DFT results

Formula	Space group	Case	measured	Theory	Remark	Result
hexagonal Ti2V3Ga3	#193	-	-	PBE	-	a-axis lattice constant 7.460 angstrom; lattice parameter c 5.049 angstrom
tetragonal Sr2ZrRuO6	#123	at 10 GPa	-	PBE	-	a-axis lattice constant 4.000 angstrom; lattice parameter c 8.001 angstrom; density 6.012 g/cm^3; mean distance to the closest neighbouring atom 2.141 angstrom; average distance from the Zr site to its 6 nearest neighbors 2.017 angstrom
orthorhombic MnFeNi2	#44	(100) plane strained biaxially by +1%	-	PBEsol	-	a-axis lattice constant 3.453 angstrom; b lattice parameter 3.522 angstrom; lattice parameter c 7.065 angstrom; density 8.819 g/cm^3; mean distance to the closest neighbouring atom 2.453 angstrom; shortest Mn–X distance (X in the first shell) 2.440 angstrom
rhombohedral BiRuFe2O6	#146	at 5 GPa	-	PBEsol	not the ground state	a-axis lattice constant 5.207 angstrom; lattice parameter c 13.54 angstrom; density 8.113 g/cm^3; mean distance to the closest neighbouring atom 1.969 angstrom
hexagonal WMo2ReS8	#187	(0001) plane strained biaxially by -1.2%	-	PBE+D3(BJ)	-	a-axis lattice constant 3.109 angstrom; lattice parameter c 24.17 angstrom; density 6.717 g/cm^3; mean distance to the closest neighbouring atom 2.396 angstrom; shortest Mo–X distance (X in the first shell) 2.392 angstrom; longest Mo bond length in the first coordination shell 2.393 angstrom
monoclinic BiInO2Se	#10	at 10 GPa	-	PBEsol	-	a-axis lattice constant 4.858 angstrom; b lattice parameter 3.242 angstrom; lattice parameter c 5.663 angstrom; density 8.414 g/cm^3; mean distance to the closest neighbouring atom 2.274 angstrom; average distance from the Bi site to its 2 nearest neighbors 2.218 angstrom
WMoS4	-	sheet, +2% uniaxial strain in its plane, at right angles to a shortest lattice vector	-	PBEsol	-	a-axis lattice constant 3.131 angstrom; b lattice parameter 5.554 angstrom; mean distance to the closest neighbouring atom 2.395 angstrom; separation of the outermost nuclei along the surface normal 3.108 angstrom; shortest Mo–X distance (X in the first shell) 2.393 angstrom; longest Mo bond length in the first coordination shell 2.416 angstrom
monoclinic ordered Sn0.375Si0.625	#8	uniaxial strain ε = -1.2% along [100]	-	LDA	-	a-axis lattice constant 26.54 angstrom; b lattice parameter 4.064 angstrom; lattice parameter c 7.202 angstrom; density 4.263 g/cm^3; mean distance to the closest neighbouring atom 2.448 angstrom; shortest Sn–X distance (X in the first shell) 2.519 angstrom
tetragonal Cs2InBiCl6	#123	-	-	PBEsol	-	a-axis lattice constant 5.517 angstrom; lattice parameter c 11.06 angstrom; density 3.958 g/cm^3; mean distance to the closest neighbouring atom 2.928 angstrom; shortest Cl–X distance (X in the first shell) 2.709 angstrom; longest Cl bond length in the first coordination shell 2.819 angstrom
TaVMoO8	Cm	at 5 GPa	-	r2SCAN	-	a-axis lattice constant 19.80 angstrom; b lattice parameter 3.713 angstrom; lattice parameter c 3.876 angstrom; density 5.313 g/cm^3; mean distance to the closest neighbouring atom 1.785 angstrom; shortest O–X distance (X in the first shell) 1.609 angstrom
cubic NaTaO3	Pm-3m	at 4 GPa	NaTaO3 (E2_1 (perovskite type), Pm-3m) at ambient pressure: a = 3.89 Å (listed as cubic, diffraction); NaTaO3 (Pnma) at ambient pressure: density 7.127 g/cm³ (single crystal)	LDA	-	a-axis lattice constant 3.902 angstrom; density 7.042 g/cm^3; mean distance to the closest neighbouring atom 2.113 angstrom; shortest Ta–X distance (X in the first shell) 1.951 angstrom; longest Ta bond length in the first coordination shell 1.951 angstrom; relative volume change -1.730 %
rhombohedral AlB4N5	#160	-	-	PBEsol	-	a-axis lattice constant 2.665 angstrom; lattice parameter c 32.89 angstrom; density 3.453 g/cm^3; mean distance to the closest neighbouring atom 1.569 angstrom
orthorhombic CaAl2HfO6	#44	-	-	PBE	-	a-axis lattice constant 5.271 angstrom; b lattice parameter 7.495 angstrom; lattice parameter c 5.165 angstrom; density 5.998 g/cm^3; mean distance to the closest neighbouring atom 1.951 angstrom; shortest Ca–X distance (X in the first shell) 2.200 angstrom
CoC2N2S2	-	nanosheet	-	PBE	-	a-axis lattice constant 3.654 angstrom; b lattice parameter 10.27 angstrom; mean distance to the closest neighbouring atom 1.407 angstrom; separation of the outermost nuclei along the surface normal 2.946 angstrom; shortest N–X distance (X in the first shell) 1.176 angstrom; longest N bond length in the first coordination shell 1.176 angstrom
hexagonal Rb5AgTe3	#189	at 1 GPa	-	r2SCAN	-	a-axis lattice constant 9.600 angstrom; lattice parameter c 5.034 angstrom; density 3.794 g/cm^3; mean distance to the closest neighbouring atom 3.212 angstrom; shortest Te–X distance (X in the first shell) 2.782 angstrom; longest Te bond length in the first coordination shell 2.782 angstrom
In2GaAlO6	P-6m2	+2.4% uniaxial strain along [0001]	-	PBEsol	-	a-axis lattice constant 3.271 angstrom; lattice parameter c 12.27 angstrom; density 6.169 g/cm^3; mean distance to the closest neighbouring atom 1.977 angstrom; shortest Ga–X distance (X in the first shell) 1.888 angstrom; longest Ga bond length in the first coordination shell 2.011 angstrom
tetragonal LaNi2Ge2	#139	-	a = 4.186, c = 9.904 Å (ThCr2Si2-type body-centred tetragonal, 300 K, powder XRD)	r2SCAN	-	a-axis lattice constant 4.186 angstrom; lattice parameter c 9.874 angstrom; density 7.707 g/cm^3; mean distance to the closest neighbouring atom 2.547 angstrom
tetragonal ScMn4Ga4Al4	#139	-	-	PBE	-	a-axis lattice constant 8.653 angstrom; lattice parameter c 5.190 angstrom
orthorhombic CGSe (CuGaSe2)	#31	(100) plane strained biaxially by +2%	unstrained CuGaSe2 (chalcopyrite, I-42d): density 5.56 g/cm³	LDA	-	a-axis lattice constant 3.874 angstrom; b lattice parameter 7.954 angstrom; lattice parameter c 5.620 angstrom; density 5.585 g/cm^3; mean distance to the closest neighbouring atom 2.369 angstrom; shortest Ga–X distance (X in the first shell) 2.357 angstrom
monoclinic YSc2N3	#12	uniaxial strain ε = -0.75% along [010]	-	LDA	-	a-axis lattice constant 16.82 angstrom; b lattice parameter 3.208 angstrom; lattice parameter c 5.610 angstrom; density 5.140 g/cm^3; mean distance to the closest neighbouring atom 2.249 angstrom; shortest Sc–X distance (X in the first shell) 2.229 angstrom
trigonal GeSi7C7Sn	#156	uniaxial strain ε = -1% along [0001]	-	PBEsol	-	a-axis lattice constant 3.192 angstrom; lattice parameter c 21.56 angstrom; density 4.120 g/cm^3; mean distance to the closest neighbouring atom 1.921 angstrom; shortest C–X distance (X in the first shell) 1.828 angstrom; longest C bond length in the first coordination shell 2.058 angstrom
hexagonal Ca3Ag3PAs2	#174	(0001) plane strained biaxially by -2.4%	-	PBEsol	-	a-axis lattice constant 6.868 angstrom; lattice parameter c 4.295 angstrom; density 5.912 g/cm^3; mean distance to the closest neighbouring atom 2.707 angstrom; shortest Ca–X distance (X in the first shell) 2.883 angstrom; longest Ca bond length in the first coordination shell 3.594 angstrom
rhombohedral Ag2BiPO6	#146	uniaxial strain ε = +1.2% along [0001]	-	LDA	-	a-axis lattice constant 5.237 angstrom; lattice parameter c 15.28 angstrom; density 7.573 g/cm^3; mean distance to the closest neighbouring atom 1.868 angstrom; shortest Ag–X distance (X in the first shell) 2.228 angstrom; longest Ag bond length in the first coordination shell 2.429 angstrom
DyFeCo4	P-6m2	+1% biaxial strain in the (0001) plane	-	PBEsol	-	a-axis lattice constant 4.871 angstrom; lattice parameter c 3.882 angstrom; density 9.455 g/cm^3; mean distance to the closest neighbouring atom 2.463 angstrom; shortest Co–X distance (X in the first shell) 2.391 angstrom; longest Co bond length in the first coordination shell 2.452 angstrom
rhombohedral ordered AlSb0.5P0.5	#160	-	-	PBEsol	-	a-axis lattice constant 4.105 angstrom; lattice parameter c 20.25 angstrom; density 3.485 g/cm^3; mean distance to the closest neighbouring atom 2.450 angstrom
hexagonal cesium cadmium tribromide (CsCdBr3)	#194	uniaxial strain ε = +0.5% along [0001]	unstrained CsCdBr3 (P63/mmc): a = 7.681, c = 6.726 Å; unstrained CsCdBr3 (hexagonal, P63/mmc): density 4.77 g/cm³	PBEsol	-	a-axis lattice constant 7.613 angstrom; lattice parameter c 6.738 angstrom; density 4.763 g/cm^3; mean distance to the closest neighbouring atom 2.978 angstrom; shortest Cd–X distance (X in the first shell) 2.771 angstrom; longest Cd bond length in the first coordination shell 2.771 angstrom
orthorhombic MnCoNi2	#47	uniaxial strain ε = -0.75% along [010]	-	PBE	-	a-axis lattice constant 2.565 angstrom; b lattice parameter 3.522 angstrom; lattice parameter c 5.068 angstrom; density 8.390 g/cm^3; mean distance to the closest neighbouring atom 2.484 angstrom; shortest Co–X distance (X in the first shell) 2.500 angstrom
orthorhombic ordered Ta0.5Nb0.5O2	#65	-	-	PBEsol	-	a-axis lattice constant 6.972 angstrom; b lattice parameter 6.979 angstrom; lattice parameter c 2.880 angstrom; density 8.008 g/cm^3; mean distance to the closest neighbouring atom 2.013 angstrom; shortest Nb–X distance (X in the first shell) 2.027 angstrom
Ca2Mn2N	P4/mmm	+1% biaxial strain in the (001) plane	-	PBE	-	a-axis lattice constant 5.111 angstrom; lattice parameter c 3.731 angstrom; density 3.476 g/cm^3; mean distance to the closest neighbouring atom 2.401 angstrom; shortest Mn–X distance (X in the first shell) 1.866 angstrom; longest Mn bond length in the first coordination shell 3.164 angstrom
orthorhombic Ru2NiAl3	#65	(001) plane strained biaxially by -0.75%	-	PBEsol	-	a-axis lattice constant 4.069 angstrom; b lattice parameter 12.24 angstrom; lattice parameter c 3.036 angstrom; density 7.507 g/cm^3; mean distance to the closest neighbouring atom 2.513 angstrom; shortest Ru–X distance (X in the first shell) 2.486 angstrom
MnO	R-3m	-0.5% biaxial strain in the (0001) plane	unstrained MnO (Fm-3m): density 5.3 g/cm³; unstrained MnO (NaCl type, rhombohedrally distorted, R-3m): a = 4.45 Å	PBEsol	-	a-axis lattice constant 3.130 angstrom; lattice parameter c 7.327 angstrom; density 5.685 g/cm^3; mean distance to the closest neighbouring atom 2.181 angstrom; shortest O–X distance (X in the first shell) 2.181 angstrom; longest O bond length in the first coordination shell 2.181 angstrom
rhombohedral ordered Hg0.5Zn0.5S0.5Se0.5	#160	uniaxial strain ε = +2% along [0001]	-	PBEsol	-	a-axis lattice constant 4.047 angstrom; lattice parameter c 20.35 angstrom; density 6.505 g/cm^3; mean distance to the closest neighbouring atom 2.414 angstrom; shortest Se–X distance (X in the first shell) 2.475 angstrom; longest Se bond length in the first coordination shell 2.644 angstrom